DFT results

Task: estimate the GGA-PBEsol result for a C-for-N substitution in HfTiBN (R3m) (dopant: C, 25%).
Answer: a-axis lattice constant 3.163 Å, c-axis lattice parameter 15.87 Å, mean distance between the dopant and its 6 nearest neighbours 2.222 Å and ΔV_atom/V_atom 0.798 %

Task: estimate the r²SCAN result for HfTa₂NbC₄ (C2/m).
Answer: a-axis lattice constant 10.58 Å, unit-cell edge length b 3.186 Å and c-axis lattice parameter 5.518 Å

Q: What does GGA-PBEsol give for CaHfIrZn (F4̄3m)?
A: The a-axis lattice constant is 6.639 Å, the volumetric mass density is 10.81 g/cm^3, the mean nearest-neighbour distance is 2.875 Å and the minimum nearest-neighbour distance is 2.875 Å.

Q: What does GGA-PBEsol give for an As-for-S substitution (site 3 of 3) in Zn₄S₃Se (P3m1) (dopant: As, 8.33%)?
A: The a-axis lattice constant is 3.829 Å, the c-axis lattice parameter is 12.67 Å, the mean distance between the dopant and its 4 nearest neighbours is 2.377 Å and the ΔV_atom/V_atom is 0.797 %.

Task: estimate the DFT-LDA result for EuCuAs (P6₃/mmc).
Answer: a-axis lattice constant 4.105 Å and c-axis lattice parameter 7.940 Å
As measured, it has a = 4.254, c = 8.274 Å.

Q: What does PBE+D3(BJ) give for ZrSe₃ (P2₁/m)?
A: The a-axis lattice constant is 5.355 Å, the unit-cell edge length b is 3.727 Å, the c-axis lattice parameter is 9.348 Å, the volumetric mass density is 5.890 g/cm^3, the mean nearest-neighbour distance is 2.561 Å and the lattice parameter β (conventional cell) is 97.41 degrees.
Experiment gives ZrSe3 (P21/m) a = 5.411, b = 3.749, c = 9.44 Å (on the paper's own axes).

Task: estimate the GGA-PBEsol result for a Si substitutional in a sheet of C (site fraction 1/32).
Answer: a-axis lattice constant 2.480 Å, thickness excluding van der Waals radii 1.246 Å, mean distance between the dopant and its 3 nearest neighbours 1.755 Å and areal strain based on area per atom 1.584 %

Q: What does GGA-PBEsol give for a Ni-for-Au substitution in AgAuO (Cmme) (site fraction 1/8)?
A: The a-axis lattice constant is 6.263 Å, the unit-cell edge length b is 7.564 Å, the c-axis lattice parameter is 4.258 Å, the mean distance between the dopant and its 2 nearest neighbours is 1.775 Å and the ΔV_atom/V_atom is -1.792 %.

Q: What does GGA-PBEsol give for Mn₃InC (Pm3̄m)?
A: The a-axis lattice constant is 3.860 Å, the volumetric mass density is 8.421 g/cm^3, the mean nearest-neighbour distance is 2.090 Å and the mean nearest-neighbour (NN) distance of indium for a coordination number of 12 is 2.729 Å.
In the lab, it shows a = 3.997 Å (room-temperature powder XRD).

Task: estimate the GGA-PBE result for a Tl-for-K substitution in cubic Rb₂KGaF₆ (site fraction 1/4).
Answer: a-axis lattice constant 9.033 Å, mean distance between the dopant and its 6 nearest neighbours 2.601 Å and ΔV_atom/V_atom 1.991 %

Task: estimate the GGA-PBEsol result for Si2GeO6 (C2).
Answer: a-axis lattice constant 8.665 Å, unit-cell edge length b 4.932 Å and c-axis lattice parameter 5.511 Å

Task: estimate the GGA-PBEsol result for Sr substituting for Ba in cubic BaZrO3 (Pm-3m) (1 in 8).
Answer: a-axis lattice constant 4.183 Å, mean distance between the dopant and its 12 nearest neighbours 2.931 Å and ΔV_atom/V_atom -0.499 %

Q: What does GGA-PBEsol give for Sn substituting for In in Sc5In2N7 (Immm) (1 in 4)?
A: The a-axis lattice constant is 3.202 Å, the unit-cell edge length b is 4.532 Å, the c-axis lattice parameter is 22.30 Å, the mean distance between the dopant and its 6 nearest neighbours is 2.231 Å and the ΔV_atom/V_atom is -0.398 %.

Task: estimate the GGA-PBE result for an In substitutional in hcp Ag (dopant: In, 2.78%).
Answer: a-axis lattice constant 2.937 Å, c-axis lattice parameter 4.820 Å, mean distance between the dopant and its 12 nearest neighbours 2.963 Å and ΔV_atom/V_atom 0.559 %

Task: estimate the GGA-PBE result for ScGaAlN₃ (I4mm).
Answer: a-axis lattice constant 3.079 Å, c-axis lattice parameter 12.73 Å, volumetric mass density 5.055 g/cm^3, mean nearest-neighbour distance 2.043 Å and mean nearest-neighbour (NN) distance of gallium for a coordination number of 6 2.162 Å

Q: What does DFT-LDA give for a Pb-for-Ga substitution (site 2 of 5) in Ga₅AlP₅As (Pm) (dopant: Pb, 10%)?
A: The a-axis lattice constant is 6.749 Å, the unit-cell edge length b is 3.886 Å, the c-axis lattice parameter is 9.519 Å, the mean distance between the dopant and its 4 nearest neighbours is 2.620 Å and the ΔV_atom/V_atom is 3.466 %.